Calculated properties

C17H22B10 (space group P-1, No. 2)
functional: r2SCAN+D4
remark: doubtful: the cell isn't fully relaxed
volume per atom: 9.1 Å³ per atom
measured: volume 9.63 Å³/atom (293 K, diffraction)

LaGaN2 (space group P3121, No. 152)
functional: MACE-MPA-0 (machine-learned potential)
volume per atom: 15.4 Å³ per atom

SrNbPO2 (space group P4/mmm)
functional: MACE-MPA-0 (machine-learned potential)
volume per atom: 17.1 Å³ per atom

CuAuSn (space group I4/mmm, No. 139), +2% equibiaxial strain in (001)
functional: hybrid DFT (HSE06)
volume per atom: 18.7 Å³ per atom

Pt2AgCu3Al2 (space group R3m)
functional: EAM (force field)
volume per atom: 13.8 Å³ per atom

V2RuPt (space group Cmmm, No. 65)
functional: DFT (r2SCAN)
volume per atom: 13.8 Å³ per atom

Ba2CuPd3Zn4 (space group C222, No. 21), -1% uniaxial strain parallel to [100]
functional: DFT (PBEsol)
volume per atom: 20.1 Å³ per atom

Na2SnBr4 (space group Cmmm, No. 65)
functional: PET-OMat-S (machine-learned potential)
volume per atom: 32.7 Å³ per atom

HfMnIrSn (space group F-43m, No. 216)
functional: DFT (LDA)
volume per atom: 15.4 Å³ per atom

NbCu2 (space group P6/mmm, No. 191)
functional: hybrid DFT (HSE06)
volume per atom: 13.6 Å³ per atom

Ag4TeO4S (space group P213, No. 198), at 5 gigapascals
functional: DFT (r2SCAN)
volume per atom: 15.3 Å³ per atom

WNi3 (space group Pmmn, No. 59)
functional: hybrid DFT (HSE06)
volume per atom: 11.5 Å³ per atom

Mg3Y2CuAu (space group Amm2, No. 38)
functional: DFT (PBEsol)
volume per atom: 22.7 Å³ per atom

CsRb2CdF5 (space group Immm, No. 71), -0.75% equibiaxial strain in (100)
functional: DFT (r2SCAN)
volume per atom: 20.7 Å³ per atom

C4H6Se2 (space group Fdd2, No. 43)
functional: PBEsol+D3(BJ)
volume per atom: 12.2 Å³ per atom

Pd4PtSe (space group C2/m, No. 12)
functional: DFT (PBEsol)
volume per atom: 15.0 Å³ per atom

Cd4Sb2S (space group I4/mmm, No. 139)
functional: WC
volume per atom: 26.9 Å³ per atom

CaSn2Bi2 (space group P63/mmc, No. 194)
functional: DFT (LDA)
volume per atom: 35.3 Å³ per atom

AlB2-type CrB2 (space group P6/mmm, No. 191)
functional: DFT (PBEsol)
volume per atom: 7.4 Å³ per atom
measured: volume 7.82 Å³/atom (diffraction)

PbFCl-type NdSF
functional: DFT (PBEsol)
volume per atom: 17.2 Å³ per atom
measured: volume 17.76 Å³/atom (diffraction)

PbAg2GeS3Se (space group P21)
functional: DFT (PBEsol)
volume per atom: 22.6 Å³ per atom

C30H12O4 (space group P-1), at 6 GPa
functional: PET-MAD-S 1.6+D3(BJ) (machine-learned potential)
volume per atom: 7.8 Å³ per atom
measured: C30H12O4 (P-1) at ambient pressure: volume 9.88 Å³/atom (298 K, diffraction)

Ba2AlBiO6 (space group Fm-3m)
functional: hybrid DFT (HSE06)
volume per atom: 13.3 Å³ per atom

Hf3Zr2TiAu6 (space group Cmm2, No. 35)
functional: DFT (r2SCAN)
volume per atom: 19.1 Å³ per atom